First-principles data

compound; space group; case; lab value; functional; mean atomic volume [Å³/atom]
Cu1 In5 Se8; P-42m; -; -; r²SCAN+rVV10; 27
Hf3 N4; P21/m; -; Hf3 N4 (I-43d): volume 10.75 Å³/atom (diffraction); r²SCAN; 14
Li1 O4 Rb1 Y2; R-3m; -; -; r²SCAN; 15
Al1 Li3 Te3; P1; -; -; r²SCAN+rVV10; 26
SrGaSnH; P3m1; -; volume 22.59 Å³/atom (diffraction); r²SCAN; 22
Al2 S4 Zn1; P1; -; Al2 S4 Zn1 (Fd-3m): volume 17.88 Å³/atom (diffraction); r²SCAN; 21
Ca2Ir; I4/mcm; -; -; GGA-PBE; 25
Al4 Pr1 Sm1 Th1; Imm2; -; -; r²SCAN; 26
Cu3 Se2 Tl1; R3m; -; -; r²SCAN; 21
anhydrite (CaSO4); -; -; volume 12.73 Å³/atom (diffraction); r²SCAN+rVV10; 12
Mn3 Si2 Te6; P-31c; -; -; r²SCAN; 28
Ga1 Ge2 La1 Ni1; Imm2; -; -; r²SCAN; 19
C2 P2 Ti3; P-3m1; -; -; r²SCAN; 13
Hg1 S2 Ta1; P-6m2; -; -; GGA-PBE; 24
Ra2Ca2Bi2O; P63/mmc; -; -; r²SCAN+rVV10; 36
ZnScON; P3m1; no spin; -; HSE06+D3; 12
Zr2PdH2; I4/mmm; -; -; GGA-PBE; 13
Ni2 Tb5 Tl1; I4/mcm; -; -; r²SCAN; 25
F6 In1 Li1 Mg1; P312; -; -; r²SCAN; 11
Lu4 Mg13 Nd3; R3m; -; -; r²SCAN; 26
C1 Pb1 Sc3; Pm-3m; -; -; r²SCAN; 19
NaH; P63/mmc; -; NaH (Fm-3m): volume 14.53 Å³/atom (diffraction); r²SCAN; 14
As1 In1 O4; Pnma; -; -; r²SCAN; 13
O6 Pb1 Sn1 Ti2; C2/m; -; -; r²SCAN+rVV10; 14
Ag2 Pd3 S1; P4132; -; -; r²SCAN; 16
F6 Sn1 Tl2; P-3m1; -; -; r²SCAN+rVV10; 16
Cs1 Pt1; P63/mmc; -; -; GGA-PBE; 38
As4 Th3; I-43d; -; -; r²SCAN; 25
Pd5 Y3; Cmcm; -; -; r²SCAN; 20
B4 Ba1 Ru4; P42/n; -; -; GGA-PBE; 13
Al1 Mo1 Re2 Si1; I4mm; -; -; r²SCAN; 14
Cu4 Hf3 Sn4; C2/m; -; -; r²SCAN; 18